Computed values

When Cu2Sb-type MnAlGe (P4/nmm) (-1% uniaxial strain along [001]) is calculated with PBE, the theoretical VBM–CBM gap is 0.0 eV. In experiments on unstrained MnAlGe (P4/nmm), the band gap is 0 eV (metallic, no gap).
When BAs (F-43m) (on the lattice of BP) is calculated with PW91, the theoretical VBM–CBM gap is 1.1 eV. Experiment gives unstrained BAs (zincblende, F-43m) a band gap of 1.82 eV.
When WS2 (tungsten disulphide) (P6_3/mmc) (ε_biax = +2.4% in the (0001) plane) is calculated with PBEsol0, the theoretical VBM–CBM gap is 1.9 eV. As measured, unstrained WS2 (P63/mmc) has a band gap of 1.3 eV (approximate).
When anatase-type ZrO2 (I41/amd) is calculated with HSE06@PBE, the theoretical VBM–CBM gap is 5.8 eV. In experiments on ZrO2 (phase not stated), the band gap is 5.8 eV (indirect).
When CaFPZn (P-6m2) (external pressure of 6 GPa) is calculated with PBE0@PBE, the theoretical VBM–CBM gap is 2.7 eV.
We ran GW (G0W0@PBEsol) on CuPt-ordered InAlP2 (R3m) (-4.5% biaxial strain in the (0001) plane) and found that its theoretical VBM–CBM gap is 1.4 eV. As measured, Al0.5In0.5P (alloy, F-43m) has a smallest direct gap of 2.69 eV (film, 5 K).
When CoCu2Al6 (P-3m1) is calculated with r2SCAN, the theoretical VBM–CBM gap is 0.0 eV.
When CdGa2SnO6 (P-3m1) is calculated with r2SCAN+D3(BJ), the theoretical VBM–CBM gap is 0.0 eV.
We ran LDA on BiFeMn (P-62m) and found that its theoretical VBM–CBM gap is 0.0 eV.
We ran PBE on CoPtGeSi (P21) (-2.4% uniaxial strain along [100]) and found that its theoretical VBM–CBM gap is 0.0 eV.
We ran PBE+D3 on MgO2Zn (R3m) (+1.6% (0001) biaxial strain, out-of-plane dimension fixed) and found that its theoretical VBM–CBM gap is 1.5 eV. Experiment gives Mg0.5Zn0.5O (alloy) a band gap of 4.5 eV (film).
We ran PBE on N2NbZr (P-6m2) (ε_biax = -0.5% in the (0001) plane) and found that its theoretical VBM–CBM gap is 0.0 eV.
We ran PBE0 on Mo2SeTe3 (P3m1) and found that its theoretical VBM–CBM gap is 1.7 eV.
When Y2ScAlO6 (P-6m2) (+1% biaxial strain in the (0001) plane, other dimensions held) is calculated with PBEsol, the theoretical VBM–CBM gap is 3.1 eV.
We ran GW (G0W0@LDA) on cubic tungsten(VI) oxide (+2% (110) biaxial strain, out-of-plane dimension fixed) and found that its theoretical VBM–CBM gap is 1.1 eV. Measurements on unstrained WO3 (P21/c) find a band gap of 2.7 eV (indirect).
When Al3AsSb2 (P3m1) (+3% (11-20) biaxial strain, out-of-plane dimension fixed) is calculated with PBEsol, the theoretical VBM–CBM gap is 0.0 eV.